Calculations on a TaNbP2(010) slab [Imm2, orthorhombic] (t_film = 6.7 Å) with DFT-HSE06 (remark: doubtful) yield an electron work function of 5.07 eV.
Calculations on a VNiF(11-20) slab [R3m, rhombohedral] (t_film = 5.2 Å) with DFT-PBE yield an electron work function of 4.22 eV.
Calculations on a 2D sheet of 3R-niobium disulphide [R3m, rhombohedral] (3-layer slab) with r²SCAN+rVV10 yield an electron work function of 6.27 eV.
With DFT (LDA), we obtain for a HfTiSi2(010) slab [Pmc21, orthorhombic] (t_film = 5.1 Å) an electron work function of 4.08 eV.
With DFT-PBEsol, we obtain for a 2D sheet of Ta2NbVTeSe7 (remark: doubtful) an electron work function of 4.90 eV.
With DFT-PBE, we obtain for an AuCuSn8(010) slab [C222, orthorhombic] (t_film = 17.7 Å) an electron work function of 3.99 eV.
Calculations on a vanadium mononitride(110) slab [F-43m, cubic] (t_film = 4.6 Å) with r²SCAN+rVV10 yield an electron work function of 4.29 eV. When VN (Fm-3m) is measured, the work function is 3.56 eV.
Calculations on a WNbO4(010) slab [Cmmm, orthorhombic] (t_film = 7.0 Å) with DFT-PBEsol yield an electron work function of 5.24 eV.
With DFT (LDA), we obtain for an InZrCN(110) slab [P4/mmm, tetragonal] (t_film = 7.0 Å) an electron work function of 4.05 eV.
With DFT (LDA), we obtain for a BaCu2As2(100) slab [I4/mmm, tetragonal] (t_film = 10.5 Å) an electron work function of 4.12 eV.
With DFT-PBEsol, we obtain for a PbSi5(110) slab [C2/m, monoclinic] (t_film = 11.6 Å) an electron work function of 4.96 eV.
Calculations on a HfPdBi(110) slab [I4mm, tetragonal] (t_film = 9.6 Å) with DFT-PBEsol yield an electron work function of 4.05 eV.
Calculations on the (0001) surface of C40 VSi2 [P6422] (6.4 Å film) with DFT-r2SCAN yield an electron work function of 4.08 eV. In the lab, VSi2 (P6222) shows a work function of 3.2 eV (298 K).
With DFT-PBEsol, we obtain for a Cd2SSe(100) slab [P4/nmm, tetragonal] (t_film = 6.0 Å) an electron work function of 4.93 eV.
Calculations on a 2D sheet of β-molybdenum(IV) telluride (2-layer slab) with DFT (LDA) yield an electron work function of 4.70 eV. Experiment gives MoTe2 (1T' (monoclinic), P21/m) a work function of 4.5 eV (film, UPS).
Calculations on a Nb2CN(001) slab [Pmmn, orthorhombic] (t_film = 6.3 Å) with DFT-r2SCAN yield an electron work function of 3.24 eV.
Calculations on a MoRuAl4(100) slab [Cmmm, orthorhombic] (t_film = 6.8 Å) with DFT-PBE yield an electron work function of 4.36 eV.
Calculations on the (11-20) surface of CoNiGe2Si2 [R-3m] (5.8 Å film) with DFT-PBE yield an electron work function of 4.71 eV.
With DFT-r2SCAN, we obtain for a TiMoN2(11-20) slab [P63/mmc, hexagonal] (t_film = 7.2 Å) an electron work function of 3.65 eV.
With PBE+D3(BJ), we obtain for an In2GaPSb2(010) slab [Imm2, orthorhombic] (t_film = 6.7 Å) an electron work function of 4.51 eV.
Calculations on the (100) surface of WTiO4 [I-4m2] (5.9 Å film) with DFT-PBE yield an electron work function of 4.38 eV.
With DFT-PBEsol, we obtain for a niobium monoarsenide(110) slab [I41md, tetragonal] (t_film = 4.9 Å) an electron work function of 4.71 eV.
With DFT (LDA), we obtain for the (110) surface of zinc-blende GaBi [F-43m] (6.7 Å film) an electron work function of 4.27 eV.
Calculations on a L12 Pd3Fe(111) slab (t_film = 4.4 Å) with DFT-PBE yield an electron work function of 4.96 eV.